- BeSiAs2 (I-42d), with the lattice vectors of BeSiP2: MS-B86bl computed E_gap 0.94 eV
- InAlO3 (R-3): B1WC computed E_gap 4.07 eV
- SrAuP (Cmc2_1): PBEsol computed E_gap 0.00 eV
- BaCu3O4 (Cmmm): N12 computed E_gap 0.00 eV
- Sn2HfSiO6 (R3), -3% isotropic strain within the (0001) plane: HSE06 computed E_gap 2.55 eV
- CaAgZnAl2 (Imm2), with the lattice vectors of SrAgZnAl2: HSE06 computed E_gap 0.00 eV
- LuScGa4S8 (C2/m): HISS computed E_gap 0.00 eV
- LaCo2B2 (I4/mmm), under biaxial strain of -3% in the (001) plane, other dimensions fixed: r2SCAN computed E_gap 0.00 eV; vs measured: unstrained LaCo2B2 (I4/mmm): band gap 0 eV (metallic, no gap)
- Lu4CS3 (I4/mmm): r2SCAN+SOC computed E_gap 0.00 eV
- MgScGaS4 (Imma), with the lattice vectors of MgScInS4: DD-RSH-CAM computed E_gap 1.72 eV
- HgPSeS2 (C2/m): HSE06+D3 computed E_gap 1.41 eV
- ZrSn2O6 (P-31m), with the lattice vectors of ZrGe2O6: GW (G0W0@r2SCAN) computed E_gap 7.07 eV